First-principles data

We ran PBE on Sn₂Pb₅S₅Se₂ in No. 160 and found that its cell length a is 4.258 Å, its c-axis lattice parameter is 73.05 Å, its ρ_calc is 6.913 g/cm^3, its average nearest-neighbor distance is 2.998 Å, its minimum distance from S to its nearest neighbors is 2.940 Å and its first-shell S bond distance (max.) is 3.017 Å.

When Ga₂Th in No. 191 (+1.5% biaxial strain in the (0001) plane) is calculated with LDA, the mean density of states in a window of roughly ±0.2 eV centred on EF is 0.212 states/eV per atom, the E(ε) − E(0) is 5.402 meV per atom and the mean in-plane stress (negative in compression) is 2.741 GPa.

When Mg3Zn3S4Se2 in Cm (on the lattice of Mg3Cd3S4Se2) is calculated with PBEsol, the average nearest-neighbor distance is 2.471 Å and the mean distance between the zinc site and the 6 closest atoms is 2.717 Å.

We ran HSE06@PBE on KBe2BO3F2 in R32 and found that its computed band gap is 8.03 eV. When KBe2BO3F2 (R32) is measured, the optical gap is 8.43 eV (UV absorption edge).